Simulation summary

crystal & symmetry & case & functional & remark & result & experiment \\
\hline
tetragonal PtV & #123 & under biaxial strain of -2% in the (001) plane & PET-OMat-S (machine-learned potential) & - & atomic volume 13.9 Å3/atom & unstrained PtV (P4/mmm): volume 14.08 Å³/atom (diffraction) \\
WC-type molybdenum mononitride & #187 & - & PET-OMAD-S (machine-learned potential) & - & atomic volume 9.9 Å3/atom & MoN (P63mc): volume 10.01 Å³/atom (diffraction) \\
HfPtS2Se2 & P-3m1 & - & HSE06+D3(BJ) & without LO-TO splitting & highest-frequency Γ mode without LO–TO splitting 332 cm-1 & - \\
BaPdH6 & R-3m & - & HSE06 & without LO-TO splitting & highest-frequency Γ mode without LO–TO splitting 2040 cm-1 & - \\
orthorhombic NaSbS3 & #36 & - & rVV10 & without LO-TO splitting & highest-frequency Γ mode without LO–TO splitting 315 cm-1 & - \\
tetragonal ordered Cd0.25Hg0.75Te & #115 & - & PET-MAD-S 1.6 (machine-learned potential) & - & atomic volume 35.5 Å3/atom & - \\
HgZn2S2Te & Imm2 & - & r2SCAN & - & mass per unit volume 5.949 g/cc; mean distance to the closest neighbouring atom 2.447 Å; unit-cell parameter a 4.064 Å; b lattice parameter 4.124 Å; cell parameter along the c axis 17.43 Å; average distance from the Hg site to its 4 nearest neighbors 2.678 Å & - \\
GeO2 & Ibam & - & r2SCAN & - & atomic volume 14.6 Å3/atom & GeO2 (P42/mnm): volume 9.20 Å³/atom (diffraction) \\